* ordered Rb0.5K0.5Cl [P4/mmm], +1.5% uniaxial strain along [100]: r²SCAN (remark: without LO-TO splitting) top optical phonon 149 cm⁻¹
* ordered PbTi0.5Hf0.5O3 [I4mm]: PW91 (remark: doubtful: it includes the strain energy of another functional's geometry) energy of formation -2.42 eV per atom
* ordered In0.5Al0.5P [P-4m2], on the lattice of GaAlP2: HSE06@PBE computed band gap 2.06 eV [measured: In0.5Al0.5P (alloy, F-43m): smallest direct gap = 2.61 eV (film, 6e+17 carriers per cm³, p-type cladding layer in laser structure, photoreflectance)]
* inverse Heusler AlCoMn2, +0.8% biaxial strain in the (001) plane: MACE-MPA-0 (machine-learned potential) energy relative to the unstrained cell 0.791 meV/atom, mean in-plane stress, positive in tension 1.354 GPa
* ordered Cd0.5Mg0.5S0.5Se0.5 [P3m1], +1.5% biaxial strain in the (11-20) plane: DFT-LDA volume 25.5 Å³ per atom
* ordered Sc0.25Al0.75N [P-43m]: revPBE volume 11.8 Å³ per atom
* ordered Ge0.3125Si0.6875 [Pm]: r²SCAN lattice constant a 6.712 Å, lattice constant b 3.879 Å, lattice constant c 12.82 Å, density 3.344 g/cm³, mean distance to the nearest neighbour 2.367 Å, β of the conventional cell 90.01 °
* CaCl2-type Br2Ca [Pnnm], +1% uniaxial strain along [010]: GLLB-SC mean electron mass 0.36 electron masses
* BaAlPb [P-6m2]: r²SCAN (remark: without LO-TO splitting) top optical phonon 278 cm⁻¹
* ordered HfS0.5Se1.5, two-dimensional structure: HSEsol electron affinity 4.90 eV
* ordered KCuCl1.5Br1.5 [Cm]: GGA-PBEsol mean distance from the K site to its first shell of neighbours 3.673 Å
* RuCo3Si8 [R-3m], at 4 GPa: r²SCAN density of states within about 0.4 eV of the Fermi level 0.312 states/eV per atom
* LuO8ScTa2 [P2]: r²SCAN (remark: doubtful) hole mass (harmonic mean over directions) 3.175 m_e
* FeCo4 [C2/m], +1% uniaxial strain along [100]: optB88-vdW net moment 1.77 μB per atom [measured: unstrained Fe0.2Co0.8 (alloy): saturation moment per atom = 1.95 μB]
* AlW [Cmmm]: WC computed band gap 0.00 eV
* GaBAsSb [Pmm2]: GGA-PBE bulk modulus 73 GPa
* MgZn2O3 [P3m1], +1.5% biaxial strain in the (0001) plane, other dimensions held: HSE06@PBE computed smallest direct gap 2.858 eV [measured: MgZn2O3 (alloy, P63mc): band gap = 3.99 eV (film, optical transmission)]
* BC2N [P2221]: GGA-PBEsol lowest optical phonon at the zone centre (negative if imaginary) 687.0 cm⁻¹, mean electronic relative permittivity 5.668
* Na2Tl [P6/mmm]: PW91 Drude plasma energy (mean over directions) 5.251 eV, Drude plasma energy (in the basal plane) 3.952 eV, Drude plasma energy (along c) 7.175 eV, resistivity times mean free path, ρλ (mean over directions) 15.23 10⁻¹⁶ Ω m², resistivity times mean free path, ρλ (in the basal plane) 24.75 10⁻¹⁶ Ω m², resistivity times mean free path, ρλ (along c) 8.607 10⁻¹⁶ Ω m²
* AlC3Hf5Si [R3m]: SevenNet-0 (machine-learned potential) lowest optical phonon at the zone centre (negative if imaginary) 41.23 cm⁻¹
* Fe3Ni5Zn2 [P4/mmm], +6.75% shear strain between [100] and [001]: MACE-MPA-0 (machine-learned potential) energy relative to the unstrained cell 18.20 meV/atom, shear stress 7.320 GPa
* ordered PbZr0.5Ti0.5O3 [I4mm]: HSE computed band gap 3.42 eV
* CuIn2 [Fm-3m], -0.8% uniaxial strain along [001]: PET-OMat-S (machine-learned potential) energy relative to the unstrained cell 0.235 meV/atom, uniaxial stress, positive in tension -0.457 GPa
* CdCu2Zr [Fm-3m]: GGA-PBEsol volume 15.8 Å³ per atom